When HgPbSeTe in P3m1 is calculated with DFT-r2SCAN, the density is 6.780 g/cm³, the avg. NN distance rNN is 2.832 angstrom, the length of lattice vector a is 4.503 angstrom, the c lattice constant is 17.13 angstrom and the ⟨d⟩ from the Pb site to its 4 NNs is 3.084 angstrom.
We ran DFT-PBEsol on VTl3O4 in Imm2 (+1.5% [100] uniaxial strain) and found that its theoretical Eg is 2.31 eV.
When AlGa4As2Sb3 in Cm is calculated with B3LYP, the theoretical Eg is 0.81 eV.
When Pb3GeO4 in I4mm is calculated with DFT-PBEsol (remark: doubtful: it relaxed to a cell whose proportions differ from the given one's by over 8%), the volume is 18.3 Å^3/atom.
We ran DFT-HSE06 on NbTaGe in Fmmm and found that its DOS within ~0.2 eV of EF is 0.479 states/eV per atom.
When GdCoSi in P4/nmm is calculated with DFT-r2SCAN (remark: without LO-TO splitting), the top zone-centre optical mode is 372 1/cm.
We ran DFT-r2SCAN on In2CdGeAs4 in I-42m (remark: doubtful: the gap is so narrow that the bands may be crossed or inverted) and found that its theoretical minimum direct band gap is 0.090 eV.
When Rh9Ta2Zr in P-3m1 is calculated with DFT-PBEsol, the DOS within ~0.4 eV of EF is 0.682 states/eV per atom, the Hill-averaged shear modulus GH is 156.0 GPa, the aggregate Young's modulus Y (VRH) is 393.4 GPa, the maximum zone-centre vibrational frequency of the computational cell is 255.0 1/cm, the formation energy referenced to the Pm-3m phases of TaRh3 and ZrRh3 is -6.132 meV/atom and the Poisson's ratio νH in the Hill approximation is 0.261.
We ran DFT-r2SCAN on LiCu2Si in Fm-3m and found that its length of lattice vector a is 5.700 angstrom, its density is 5.813 g/cm³ and its avg. NN distance rNN is 2.468 angstrom. Experiment gives it a = 5.776 Å (diffraction).
We ran DFT (LDA) on Zr3S3Se2Te in P3m1 (under biaxial strain of -2.4% in the (0001) plane) and found that its volume is 22.2 Å^3/atom.
We ran DFT-r2SCAN on RbOsF6 in R-3 (remark: doubtful) and found that its electron band mass is 6.42 m_0.
We ran DFT-PBEsol on chalcopyrite BeSiN2 in I-42d and found that its lowest zone-center optical phonon frequency (negative if imaginary) is 433.4 1/cm, its isotropic average of the lattice thermal conductivity tensor at 300 K is 184.6 W/m·K, its in-plane (⊥ c) lattice thermal conductivity at 300 K is 174.1 W/m·K, its c-axis component of the lattice thermal conductivity tensor at 300 K is 205.4 W/m·K and its mean phonon thermal conductivity κph at 300 K, excluding phonon-isotope scattering is 193.3 W/m·K.
We ran DFT-r2SCAN on ZrIrCoAl in F-43m (remark: without LO-TO splitting) and found that its top zone-centre optical mode is 284 1/cm.
We ran WC on InNi3 in Pm-3m (-2.4% [001] uniaxial strain) and found that its magnetic moment per atom is 0.17 μB/atom.
We ran N12-SX on Fe2BiNbO6 in R3 and found that its magnetic moment per atom is 0.80 μB/atom.
When Mo2ZrHfGe2 in I4mm is calculated with mBEEF, the volume is 17.2 Å^3/atom.
When Bi2Se3 in P21/m (under biaxial strain of -1.5% in the (100) plane) is calculated with DFT-r2SCAN (remark: without LO-TO splitting), the top zone-centre optical mode is 179 1/cm. When unstrained Bi2Se3 (rhombohedral alpha, R-3m) is measured, the highest zone-centre phonon is 172 cm⁻¹ (single crystal, Raman spectroscopy).
We ran LDA (VWN) on ZnTe in P63/mmc and found that its DOS within ~0.4 eV of EF is 0.378 states/eV per atom.
We ran r2SCAN-L on Ir3Nb in Pm-3m and found that its DOS within ~0.4 eV of EF is 0.432 states/eV per atom.
We ran DFT-HSE06 on Rb3YCl6 in R-3 and found that its density is 2.550 g/cm³, its avg. NN distance rNN is 2.839 angstrom, its length of lattice vector a is 8.132 angstrom, its c lattice constant is 19.03 angstrom and its ⟨d⟩ from the Y site to its 6 NNs is 2.645 angstrom.
We ran r2SCAN+rVV10+SOC on OsSi4P4 in P1 (-3% [010] uniaxial strain) and found that its theoretical minimum direct band gap is 1.944 eV.
When GaAlIn2N4 in Pc is calculated with r2SCAN+D3(BJ)-ATM, the enthalpy of formation is -0.64 eV/atom.
We ran PET-OMAD-S (machine-learned potential) on AuPtCa2 in Fm-3m and found that its polycrystalline longitudinal sound velocity is 3.300 km s⁻¹, its shear sound speed (polycrystalline) is 1.696 km s⁻¹ and its elastic-constant Debye temperature TD is 203.6 K.
We ran SevenNet-l3i5 (machine-learned potential) on Hf3Sr2O8 in C2/m and found that its enthalpy of formation is -3.41 eV/atom.